BLYP run on GdFeO3 (Pnma) (remark: in its own antiferromagnetic order) finished: net spin moment = 0.0 μ_B/atom; vs measured: saturation moment per atom = 0.0098 μB (orthoferrite, in a saturating field, weak ferromagnetic moment of canted antiferromagnet)
PBE+U run on spinel cadmium ferrite (No. 227) (remark: in its own antiferromagnetic order) finished: net spin moment = 0.0 μ_B/atom
B3LYP run on C15 LuRh2 (Fd-3m) finished: net spin moment = 0.0 μ_B/atom
LAK run on C15 LaRh2 (No. 227) finished: net spin moment = 0.0 μ_B/atom
HSEsol run on CuFeS2 (I-42d) (remark: in its own antiferromagnetic order) finished: net spin moment = 0.0 μ_B/atom
DFT (PBEsol) run on perovskite RbMnF3 (Pm-3m) (remark: in its own antiferromagnetic order) finished: net spin moment = 0.0 μ_B/atom
RPBE run on Ag1 Se2 Tl1 (No. 162) finished: net spin moment = 0.0 μ_B/atom
OFR2 run on Zr3Al (Pm-3m) finished: net spin moment = 0.0 μ_B/atom
DFT-LDA run on CrF3 (chromium trifluoride) (No. 167) (remark: in its own antiferromagnetic order) finished: net spin moment = 0.0 μ_B/atom
AM05 run on rhombohedral BiFeO3 (R3c) (remark: in its own antiferromagnetic order) finished: net spin moment = 0.0 μ_B/atom; vs measured: BiFeO3 (perovskite): saturation moment per atom = 0.01 μB (in a saturating field, 5 K, weak ferromagnetism of canted antiferromagnet, epitaxial film, SQUID magnetometry)
DFT-LDA run on AuBe5-type ZrNi5 (No. 216) finished: net spin moment = 0.0 μ_B/atom
BEEF-vdW run on cubic potassium manganese trifluoride (remark: in its own antiferromagnetic order) finished: net spin moment = 0.0 μ_B/atom
OFR2 run on L21-Ni2TiAl finished: net spin moment = 0.0 μ_B/atom
DFT (PBEsol) run on rock-salt VO (Fm-3m) (remark: in its own antiferromagnetic order) finished: net spin moment = 0.0 μ_B/atom
DFT-LDA run on CsCl-type cobalt aluminide finished: net spin moment = 0.0 μ_B/atom
r2SCAN+D4 run on CePt (Cmcm) finished: net spin moment = 0.5 μ_B/atom
optB86b-vdW run on Co3O4 (Fd-3m) (remark: in its own antiferromagnetic order) finished: net spin moment = 0.0 μ_B/atom
BEEF-vdW run on Heusler Ni2TiGa (No. 225) finished: net spin moment = 0.0 μ_B/atom
RPBE run on Fe2P (diiron phosphide) (No. 189) finished: net spin moment = 1.0 μ_B/atom; vs measured: saturation moment per atom = 0.98 μB (single crystal, 4.2 K, magnetization along the principal axes)
DFT-LDA run on LuCo3B2 (P6/mmm) finished: net spin moment = 0.0 μ_B/atom
DFT (PBEsol) run on BaGd2CuO5 (Gd211) (No. 62) (remark: in its own antiferromagnetic order) finished: net spin moment = 0.0 μ_B/atom
vdW-DF2 run on NiNb2O6 (Pbcn) (remark: in its own antiferromagnetic order) finished: net spin moment = 0.0 μ_B/atom
PBE+U run on Co2 Na7 O6 (No. 15) (remark: in its own antiferromagnetic order) finished: net spin moment = 0.0 μ_B/atom
r2SCAN+D3 run on A15 trivanadium silicide (No. 223) finished: net spin moment = 0.2 μ_B/atom